Q: What does GGA-PBEsol give for InAlO3 (R-3)?
A: The volume is 10.6 A^3/atom.

In the lab, CuO (C2/c) shows a volume of 10.13 Å³/atom (diffraction).
Q: What does GGA-PBEsol give for tetragonal cupric oxide (CuO) (P42/mmc, no. 131)?
A: The volume is 10.7 A^3/atom.